According to PET-OMAD-S (machine-learned potential), Cd2SSe (No. 8) (Cm order with 56% unlike pairs) has a volume of 26 Å³ per atom. According to DFT (PBEsol), HfZr3O8 (No. 12) (at 16 GPa) has a volume of 10 Å³ per atom. At the DFT (PBEsol) level, LaYO3 (C2/m) (-1% biaxial strain in the (001) plane) shows a volume of 14 Å³ per atom. At the optB88-vdW level, CsRbClI (P4mm) (-3.6% biaxial strain in the (001) plane) shows a volume of 45 Å³ per atom. At the rev-vdW-DF2 level, WMoS3Te (No. 156) shows a volume of 20 Å³ per atom. According to MACE-MPA-0 (machine-learned potential), AuSn2Sb2 (No. 41) has a volume of 27 Å³ per atom. At the r2SCAN+D3(BJ) level, BiSbTe3 (No. 156) shows a volume of 34 Å³ per atom. According to MACE-MPA-0 (machine-learned potential), rhombohedral LaAlO3 (R-3c) has a volume of 11 Å³ per atom. When it is measured, the volume is 11.05 Å³/atom (diffraction). According to DFT-LDA, TiCoSi (No. 62) (+3% uniaxial strain along [010]) has a volume of 13 Å³ per atom. According to MACE-MPA-0 (machine-learned potential), Zr2Au2In (No. 127) has a volume of 21 Å³ per atom. According to DFT (PBEsol), Pd5ZnSe (P4/mmm) has a volume of 15 Å³ per atom. According to DFT (PBEsol), 2H-AuAlO2 (No. 194) has a volume of 11 Å³ per atom. At the DFT (PBEsol) level, MgY2Ge2 (No. 127) (+3% biaxial strain in the (100) plane) shows a volume of 23 Å³ per atom. According to DFT (PBE), Mg2ZnO3 (No. 71) (-2% biaxial strain in the (010) plane) has a volume of 10 Å³ per atom. According to rVV10, Hg2SSe (P4/mmm) has a volume of 24 Å³ per atom. According to DFT (PBEsol), Sc2Au2O3Se3 (C2) has a volume of 18 Å³ per atom.